crystal  space group  case  functional  remark  calculated energy band gap [eV]  experiment
cubic BiCa3  Pm-3m  -  PBE  -  0.00  -
KAgSe  P63/mmc  -  HSE06  -  1.06  -
monoclinic FeCoBi2O6  Cm  -  r2SCAN+U  -  1.96  -
rhombohedral Pb3GeTe4  R-3m  -  HSE06  -  1.03  -
cubic TaCsF6  Fm-3m  -  HSE06  -  8.86  -
triclinic MoNbTaSe6  P1  -  r2SCAN+rVV10  -  0.00  -
GeI2  P63mc  -  HSE06  -  2.62  GeI2 (P-3m1): band gap 2.59 eV (optical measurement)
tetragonal NpYN2  P4/nmm  -  r2SCAN  -  0.00  -
pseudocubic In2CdSe4  -  -  DD-RSH-CAM with spin-orbit coupling  -  2.07  band gap 1.55 eV (photocurrent spectral response in a photoelectrochemical cell)
trigonal ScO2H2Br  P-3m1  -  r2SCAN+rVV10  -  4.32  -
cubic VKF6  Fm-3m  -  r2SCAN+U  -  3.79  -
RbMnFeF6  P4/nmm  -  r2SCAN+U  -  2.39  -
orthorhombic WRb2Se4  Pnma  -  HSE06  -  2.00  -
AlSiTe3  P-31m  -  HSE06  -  1.69  -
Mn2TiO4  R3m  -  r2SCAN+U  -  1.63  -
cubic ZrOS  P213  no spin  r2SCAN+rVV10  -  2.81  -
monoclinic ScTmTeS2  C2/m  -  HSE06  4f levels left out  1.99  -
tetragonal AuFeRb2Cl6  I4/mmm  -  r2SCAN+U+rVV10  -  0.65  -
tetragonal Al2CoFe  I4/mmm  -  r2SCAN  -  0.00  -
trigonal Re2AgCsO8  P-3m1  -  HSE06  -  4.82  -
trigonal Ag2Y3Li7P6  P31m  -  HSE06  -  0.86  -
monoclinic YLiKF5  P21/c  -  HSE06  -  9.56  -
cubic VLi3S4  P-43m  start: r²SCAN  GW (G0W0@r2SCAN)  -  4.09  -
orthorhombic HfCs2F6  Cmcm  -  r2SCAN  -  7.28  -